When Ce3Sn intermetallic (Pm-3m) is calculated with PET-OMat-S (machine-learned potential), the average volume per atom is 27.6 Å³/atom. In the lab, Ce3Sn (Pm-3m) shows a volume of 29.90 Å³/atom (diffraction).
We ran RPBE on lutetium niobate (Pmc21) (remark: doubtful: it includes the strain energy of another functional's geometry) and found that its formation enthalpy is -2.81 eV atom⁻¹.